Within GW (G₀W₀@LDA), 2H-tungsten telluride (+1.5% uniaxial strain along [1-100], other dimensions held) is found to have a calculated band gap of 1.11 eV. In the lab, WTe2 (6-layer polytype, Pmn21) shows a band gap of 0.03 eV (film, doped, 2 layers, 10 K, ARPES).
Al₃As₂Sb (Imm2) was studied in rev-vdW-DF2, where its lowest optical phonon at the zone centre (negative if imaginary) equals 74.31 cm⁻¹.
Within DFT-PBEsol, W₂Ta₂HfC₅ (Imm2) (+1.2% uniaxial strain along [010]) is found to have a volume of 10.9 Å³/atom.
Within MACE-MPA-0 (machine-learned potential), Ti₃TaSi₂Ge₂ (Pmmm) (-4.5% biaxial strain in the (100) plane) is found to have a volume of 15.2 Å³/atom.
SnBi (I-4m2) (+2.4% biaxial strain in the (100) plane) was studied in PET-OMat-S (machine-learned potential), where its lowest optical phonon at the zone centre (negative if imaginary) equals 44.25 cm⁻¹.
Within PET-OMat-S (machine-learned potential), W₇Ta (P2/m) (remark: without LO-TO splitting) is found to have a highest zone-center phonon of 213 cm-1.
Within TPSS, a free-standing 2D crystal of PtZrS₂Se₂ (+0.75% uniaxial strain in its plane, at right angles to a shortest lattice vector) (remark: doubtful) is found to have an electron affinity of 4.79 eV.
Within MACE-MPA-0 (machine-learned potential), Heusler InNi₂Mg (Fm-3m) (+0.75% biaxial strain in the (001) plane) is found to have a volume of 14.9 Å³/atom.
Hg₂CdS₃ (Imm2) was studied in MACE-MPA-0 (machine-learned potential), where its bulk modulus equals 49 GPa.
PbTiSr₂O₆ (P4/mmm) was studied in DFT-PBE, where its electron effective mass equals 0.20 m_e.
Within DFT-r2SCAN, rhombohedral AlBiO₃ (R3c) is found to have a calculated smallest direct gap of 3.412 eV.
Within PET-MAD-S 1.6 (machine-learned potential), a free-standing 2D crystal of Sb₂TaNbSe₈ is found to have a formation energy of -0.56 eV/atom.
AlGa₃TlSb₅ (R3m) was studied in PET-MAD-S 1.6+D3(BJ) (machine-learned potential), where its volume equals 30.1 Å³/atom.
ZnMg₇O₈ (P2/m) was studied in DFT-PBEsol, where its electron effective mass equals 0.34 m_e.
Within PBE+D4, InBP₂ (P-4m2) (+3% biaxial strain in the (001) plane) is found to have a volume of 18.2 Å³/atom.
Within DFT-PBEsol, V₂AgLaO₆ (P4/mmm) (at 8 GPa) is found to have a magnetic moment of 0.12 μB/atom.
Within DFT-r2SCAN, LiSrTiH6 (F-43m) is found to have a largest spin moment on one atom of 0.763 μB.
Within SevenNet-l3i5 (machine-learned potential), EuSiN₂ (P3m1) is found to have a formation energy of -0.68 eV/atom.
Within DFT-PBE, Co₃MoLi₄P₄ (Amm2) is found to have a volume of 14.0 Å³/atom.
Sc₃AlO₆ (R3) (+3% uniaxial strain along [0001]) was studied in AM05, where its calculated smallest direct gap equals 4.314 eV.
Within rev-vdW-DF2, NbTiCN (P4/mmm) is found to have an elastic Debye temperature of 818.2 K.
ZrCe (R-3m) was studied in DFT-PBEsol (remark: doubtful), where its lattice constant c equals 16.13 Å.
Within DFT-PBEsol, Al₂YScO₆ (Fm-3m) is found to have a volume of 9.7 Å³/atom.
Within rSCAN, Ti₄CN (I-4m2) (-0.5% biaxial strain in the (001) plane) is found to have a density of states within about 0.2 eV of the Fermi level of 0.472 states/eV per atom, an energy relative to the unstrained cell of 0.988 meV/atom and a mean in-plane stress, positive in tension of -2.354 GPa.
Within DFT (LDA), rutile germania (P4₂/mnm) (at 2.5 GPa) is found to have a volume of 9.1 Å³/atom. Experiment gives GeO2 (P42/mnm) at ambient pressure a volume of 9.23 Å³/atom (diffraction).
half-Heusler BiCuMg (F-43m) was studied in DFT-PBE (remark: doubtful), where its lowest optical phonon at the zone centre (negative if imaginary) equals 134.4 cm⁻¹.
Within DFT-PBE, TaLi₂AsO₆ (P4/m) is found to have a shear modulus (Hill average) of 114.1 GPa, a Young's modulus (Hill average) of 277.5 GPa, an elastic constant C11 of 277.5 GPa, an elastic constant C12 of 121.3 GPa, an elastic constant C13 of 61.78 GPa and an elastic constant C33 of 431.7 GPa.
Within SCAN, NiAs-type chromium antimonide (spins alternating (10-10) planes) is found to have a density of states within about 0.4 eV of the Fermi level of 0.436 states/eV per atom and a largest spin moment on one atom of 3.272 μB. Measurements on CrSb (hexagonal, P63/mmc) find an ordered moment of 2.7 μB (for Cr, neutron diffraction).
Cd₂Ni₃Co₃C₂ (P4mm) was studied in PET-OMat-S (machine-learned potential), where its volume equals 11.4 Å³/atom.
Within DFT-PBEsol, SiSn (F-43m) (at 2 GPa) is found to have a calculated smallest direct gap of 0.889 eV.
Within WC, PtTiSe₂Te₂ (P-3m1) (at 3 GPa) is found to have a density of states within about 0.2 eV of the Fermi level of 0.590 states/eV per atom, a spin polarisation near the Fermi level of 35.29 % and a largest spin moment on one atom of 0.254 μB.
Within DFT-PBEsol, SbGa₂AlN₄ (P-42m) (remark: without LO-TO splitting) is found to have a highest zone-center phonon of 590 cm-1.